DFT results

Compound; Symmetry; System; lab value; Method; Result
NbCu2; No. 181; P = 1.5 GPa; -; DFT-PBE; "a 4.598 Å; lattice constant c 7.005 Å; density ρ 8.546 g/cm³; average nearest-neighbor distance 2.588 Å; shortest Nb–neighbor distance in the first coordination shell 2.633 Å; longest Nb–X distance (X = first-shell neighbor) 2.699 Å"
monoclinic Li2ZrO3; -; +3% (001) biaxial strain; "Li2ZrO3 (C2/c): a = 5.422, b = 9.022, c = 5.419 Å (neutron powder diffraction, on the paper's own axes); unstrained Li2ZrO3 (C2/c): density = 4150 kg/m³ (298 K, theoretical density)"; DFT-PBE; "a 5.610 Å; b-axis length 9.349 Å; lattice constant c 5.449 Å; density ρ 3.904 g/cm³; average nearest-neighbor distance 2.092 Å; shortest Li–neighbor distance in the first coordination shell 2.060 Å"
TaNbNi6; No. 25; -1.5% (100) biaxial strain; -; DFT-PBE; "a 4.302 Å; b-axis length 5.037 Å; lattice constant c 4.483 Å; density ρ 10.70 g/cm³; average nearest-neighbor distance 2.498 Å; shortest Ta–neighbor distance in the first coordination shell 2.521 Å"
CaSc2Si2; P4mm; -; -; DFT-PBE; "a 4.808 Å; lattice constant c 6.461 Å; density ρ 2.069 g/cm³; average nearest-neighbor distance 2.699 Å"
SrCaCu2O4; No. 123; -; -; DFT-PBE; "a 3.925 Å; lattice constant c 6.693 Å; density ρ 5.133 g/cm³; average nearest-neighbor distance 2.117 Å"
KEuCr4As4; No. 123; -; -; PBE+U; "a 4.107 Å; lattice constant c 12.79 Å"
rutile SnO2; P42/mnm; -; a = 4.74, c = 3.187 Å (powder, room-temperature XRD), density = 6.8 g/cm³ (cassiterite (rutile type)); DFT-PBE; "a 4.832 Å; lattice constant c 3.243 Å; density ρ 6.611 g/cm³; average nearest-neighbor distance 2.092 Å; shortest O–neighbor distance in the first coordination shell 2.092 Å; longest O–X distance (X = first-shell neighbor) 2.095 Å"
Ta2NbW2C5; No. 12; +1.5% axial strain in the [001] direction; -; DFT (r2SCAN); "a 10.40 Å; b-axis length 3.115 Å; lattice constant c 7.780 Å; density ρ 13.38 g/cm³; average nearest-neighbor distance 2.183 Å; shortest W–neighbor distance in the first coordination shell 2.145 Å"
NaAg2SbS4; I-42m; at 4 GPa; -; DFT-PBE; "a 6.198 Å; lattice constant c 9.863 Å; density ρ 4.284 g/cm³; average nearest-neighbor distance 2.441 Å; shortest Ag–neighbor distance in the first coordination shell 2.494 Å; longest Ag–X distance (X = first-shell neighbor) 2.494 Å"
MgZn2O3; No. 8; +0.75% (001) biaxial strain; -; DFT (LDA); "a 11.71 Å; b-axis length 3.242 Å; lattice constant c 7.494 Å; density ρ 4.899 g/cm³; average nearest-neighbor distance 1.948 Å; shortest Mg–neighbor distance in the first coordination shell 1.945 Å"
Mo4S2SeTe5; No. 156; -; -; rev-vdW-DF2; "a 3.411 Å; lattice constant c 27.00 Å; density ρ 7.109 g/cm³; average nearest-neighbor distance 2.602 Å; shortest Se–neighbor distance in the first coordination shell 2.552 Å; longest Se–X distance (X = first-shell neighbor) 2.552 Å"
Mg2CeCu9; No. 194; -; a = 5.05, c = 16.29 Å (hexagonal, ordered CeNi3-derived, 300 K, powder x-ray diffraction); DFT (LDA); "a 4.902 Å; lattice constant c 15.73 Å; density ρ 7.716 g/cm³; average nearest-neighbor distance 2.512 Å; shortest Ce–neighbor distance in the first coordination shell 2.830 Å; longest Ce–X distance (X = first-shell neighbor) 3.439 Å"
Hf2Ti2VN5; I4/mmm; -; -; DFT-PBEsol; "a 3.062 Å; lattice constant c 21.54 Å; density ρ 9.435 g/cm³; average nearest-neighbor distance 2.074 Å; shortest Hf–neighbor distance in the first coordination shell 2.152 Å; longest Hf–X distance (X = first-shell neighbor) 2.317 Å"
2H Cu3Al martensite; -; -2% (001) biaxial strain; -; DFT (r2SCAN); "a 4.108 Å; b-axis length 5.031 Å; lattice constant c 4.569 Å; density ρ 7.655 g/cm³; average nearest-neighbor distance 2.511 Å; shortest Al–neighbor distance in the first coordination shell 2.515 Å"
W3MoS8; No. 187; +2.4% axial strain in the [0001] direction; -; PBE+D3(BJ); "a 3.151 Å; lattice constant c 24.81 Å; density ρ 7.036 g/cm³; average nearest-neighbor distance 2.407 Å; shortest W–neighbor distance in the first coordination shell 2.409 Å; longest W–X distance (X = first-shell neighbor) 2.409 Å"
Pb2CuB2O6; No. 166; P = 12 GPa; Pb2CuB2O6 (P21/c) at ambient pressure: density = 7.172 g/cm³ (X-ray density); DFT-PBE; "a 5.171 Å; lattice constant c 15.46 Å; density ρ 8.287 g/cm³; average nearest-neighbor distance 1.668 Å; mean distance d_avg of the 16 nearest atoms from the Pb site 2.864 Å"